{"compound": "LaSiZn", "space_group": "P6₃/mmc", "method": "r2SCAN", "ΔHf [eV atom⁻¹]": -0.73}
{"compound": "CaLuS2", "space_group": "P63/mmc", "method": "r2SCAN", "ΔHf [eV atom⁻¹]": -2.24}
{"compound": "AlCuNiZr", "space_group": "P6₃mc", "method": "PBEsol", "ΔHf [eV atom⁻¹]": -0.52}
{"compound": "LaLuS₂", "space_group": "R3̄m", "method": "r2SCAN", "ΔHf [eV atom⁻¹]": -2.30}
{"compound": "AuSn2", "space_group": "R-3m", "measured": "AuSn2 (Pbca): formation enthalpy = -42.5 kJ/mol, or -0.147 eV per atom (by solution calorimetry)", "method": "PBEsol", "ΔHf [eV atom⁻¹]": -0.15}
{"compound": "AlMgN₃Si", "space_group": "P2₁", "method": "vdW-DF-cx", "remark": "doubtful: it includes the strain energy of another functional's geometry", "ΔHf [eV atom⁻¹]": -1.41}
{"compound": "AgBaBr₃", "space_group": "C2/m", "method": "r2SCAN", "ΔHf [eV atom⁻¹]": -1.78}
{"compound": "cubic Laves phase Ir₂Y", "measured": "formation enthalpy = -178.2 kJ/mol (powder, direct synthesis calorimetry at 1473 K)", "method": "MACE-MPA-0 (machine-learned potential)", "ΔHf [eV atom⁻¹]": -0.80}
{"compound": "Ag₅Ir₂", "space_group": "C2/m", "method": "PET-OMat-S (machine-learned potential)", "ΔHf [eV atom⁻¹]": 0.32}
{"compound": "BaPbPdSi₂", "space_group": "I4mm", "method": "OFR2", "ΔHf [eV atom⁻¹]": -0.43}
{"compound": "AuCd₂GaTe₄", "space_group": "I4̄2m", "method": "SevenNet-0 (machine-learned potential)", "ΔHf [eV atom⁻¹]": -0.38}
{"compound": "BaPbS2", "space_group": "Pm", "method": "PBEsol+D3", "ΔHf [eV atom⁻¹]": -1.59}